Simulation summary

Ga$_{2}$PAs (space group P2$_{1}$/m) | DFT-PBEsol | calculated E$_{g}$ 0.36 eV; vs experimental value: GaP0.5As0.5 (alloy, F-43m): band gap 2.05 eV
InPt$_{4}$La (space group F$\bar{4}$3m) | DFT-HSE06 | calculated E$_{g}$ 0.00 eV
(010) double perovskite La$_{2}$LiSbO$_{6}$ surface, 11.5 Å film | DFT-HSE06 | calculated E$_{g}$ 4.04 eV
Cu$_{2}$TlKCl$_{4}$ (space group I222) | DFT-HSE06 | calculated E$_{g}$ 4.03 eV
(11$\bar{2}$0) TlYSeTe surface (space group P$\bar{6}$m2), 10.5 Å film | DFT-HSE06 | calculated E$_{g}$ 2.03 eV
(110) Ru$_{2}$MnAs surface (space group Fm$\bar{3}$m), 6.3 Å film | DFT-PBEsol | calculated E$_{g}$ 0.00 eV
(001) CdK$_{2}$GeSe$_{4}$ surface (space group I$\bar{4}$2m), 16.9 Å film | DFT-HSE06 | calculated E$_{g}$ 0.60 eV
(11$\bar{2}$0) InCuAgAu surface (space group P3m1), 8.9 Å film | SOGGA | calculated E$_{g}$ 0.00 eV
Ba2YS3, (10-10) film, about 14 Å thick (on the ordered crystal's own axes), with Sr for the outermost Ba | DFT-HSE06 | calculated E$_{g}$ 0.00 eV
HgZnCd$_{4}$S$_{6}$ (space group Cm) | DFT-HSE06 | calculated E$_{g}$ 1.71 eV
Al$_{5}$Cu$_{2}$RuAgNi (space group Cm) | MS-PBEl | calculated E$_{g}$ 0.00 eV
Al$_{4}$Cd$_{3}$PtSr$_{2}$ (space group P$\bar{4}$m2) | MS1 | calculated E$_{g}$ 0.00 eV
Ga4Al4SeSTe10 (space group P1, #1) | r²SCAN0 (remark: doubtful) | calculated E$_{g}$ 1.76 eV
SiS2 (space group P42/nmc) | r²SCAN+D3(BJ) | calculated E$_{g}$ 1.94 eV
PdBaSiGe2 (space group Fmm2, #42) | DFT-PBEsol | calculated E$_{g}$ 0.00 eV
Re$_{3}$MnCa$_{2}$O$_{16}$ (space group Cm) | HSE06+D3(BJ) | calculated E$_{g}$ 3.56 eV
(100) GaB$_{4}$As$_{5}$ surface (space group Imm2), 3.5 Å film | DFT-HSE06 | calculated E$_{g}$ 2.05 eV
IrSrO$_{3}$ (space group P6$_{3}$mc) | DFT-r2SCAN | calculated E$_{g}$ 0.00 eV; vs experimental value: IrSrO3 (Pnma): band gap 0 eV (a metal, no gap)
GaOsCo$_{3}$ (space group Cm) | DFT-PBEsol | calculated E$_{g}$ 0.00 eV
Pb3SSe2 (space group P21/m) | TASK | calculated E$_{g}$ 1.44 eV
(001) MnSe$_{2}$O$_{5}$ surface (space group C2/c), 5.1 Å film | DFT-PBEsol | calculated E$_{g}$ 1.15 eV
Pt3PdS8 (space group R-3m), sheet, 2 layers | HSE06+D3 | calculated E$_{g}$ 1.47 eV
GaAl3P3Bi (space group Cm) | DFT (LDA) | calculated E$_{g}$ 0.00 eV
CdAt$_{2}$ (space group C2/m) | r²SCAN+rVV10 | calculated E$_{g}$ 1.81 eV